Calculations on a substitutional F impurity at the O site (FO) in molybdenum dioxide (Fm-3m, No. 225) (substitution level 1/32) with HSE06 (remark: doubtful: it includes the strain energy of another functional's geometry) yield a substitution energy E_sub of 1.35 eV.

Calculations on hafnium silicate (I41/amd, No. 141) with revTPSS (remark: doubtful) yield an electron band mass of 3.20 m₀.

With mBEEF, we obtain for Al5Co2 (P63/mmc, No. 194) (remark: doubtful: it includes the strain energy of another functional's geometry) a heat of formation of -0.49 eV per atom. Experimentally, it has a formation enthalpy of -70 kcal/mol (hexagonal).

Calculations on Al4Nb11Re (P1, No. 1) (mid pair) with SOGGA11 (remark: doubtful: it includes the strain energy of another functional's geometry) yield an energy change ΔE on forming the pair from isolated defects of 0.035 eV.

With LDA, we obtain for IrMgTaZn (F-43m, No. 216) a calculated HOMO-LUMO gap of 0.000 eV.

Calculations on zirconium triselenide (P21/m, No. 11) with MVS yield a calculated largest gap near E_F of 0.865 eV and a calculated HOMO-LUMO gap of 0.865 eV. As measured, it has an optical gap of 1.1 eV (for indirect transitions, at room temperature, from a Tauc plot of absorption, on a single crystal).

Calculations on a substitutional Zn impurity at the In site (ZnIn) (site 1 of 3) in AuBiIn (P3m1, No. 156) (substitution level 1/12) with r2SCAN yield an a of 4.652 Å, a cell parameter along the c axis of 12.57 Å, a mean distance between the dopant and its 10 nearest neighbours of 3.184 Å and a volume change per atom of -0.794 %.

Calculations on a neutral Si-site vacancy (VSi) (site 1 of 3) in Ni12Pt2Si7 (P-6, No. 174) (supercell size: 42 atoms) with r2SCAN yield an avg. 1NN radial relaxation around the defect (+ outward, − inward) of -0.007 Å and a largest displacement magnitude among host-lattice atoms of 0.154 Å.

With r2SCAN, we obtain for a substitutional As impurity at the Se site (AsSe) (next to 1 Mg and 3 Zn) in Cd2Mg3Se6Zn (P3m1, No. 156) (substitution level 1/24) an a of 4.232 Å, a cell parameter along the c axis of 20.58 Å, a mean distance between the dopant and its 4 nearest neighbours of 2.555 Å and a volume change per atom of 0.162 %.

Calculations on a substitutional Zr impurity at the Ti site (ZrTi) in NiAs-type titanium monosulfide (substitution level 1/18) with r2SCAN yield a substitution energy E_sub of -0.04 eV.

Calculations on H substituting for O (site 5 of 5) in Y2Si2O7 (P21/m) (1 in 28) with RS-DDH yield a calculated largest gap near E_F of 4.218 eV, a calculated HOMO-LUMO gap of 3.330 eV, a cell spin magnetic moment of 1 Bohr magnetons and a max. atomic spin moment m_s of 0.094 Bohr magnetons.

With N12, we obtain for the (11-20) AlNZr6 surface (R-3, No. 148) (d_slab = 12.6 Å) a WF of 3.28 eV.

With r²SCAN+SOC, we obtain for Sc substituting for Hf (site 2 of 3) in Hf3Ta2NbC6 (P3m1) (1 in 9) a substitution energy E_sub of 0.50 eV.

Calculations on a neutral B-site vacancy (VB) (site 5 of 5) in B5Ga2P6Sb (R3m, No. 160) (42-atom host supercell, chemical potentials taken from the elemental phases) with r2SCAN (remark: doubtful: a label or description may not fit the structure that was computed) yield a formation energy of 1.38 eV.

Calculations on the (010) Au9Ti surface (C2/m, No. 12) (d_slab = 4.0 Å) with r2SCAN yield a mean nearest-neighbour distance of 2.678 Å, a z_max − z_min of the slab's atomic positions of 3.176 Å and a min. internuclear distance of 2.646 Å.

Calculations on a neutral Os-on-Cl antisite (OsCl) in a sheet of Cl2O2Os (20-atom host supercell, chemical potentials taken from the elemental phases) with HSE06 (remark: doubtful: it includes the strain energy of another functional's geometry) yield a formation energy of 3.40 eV.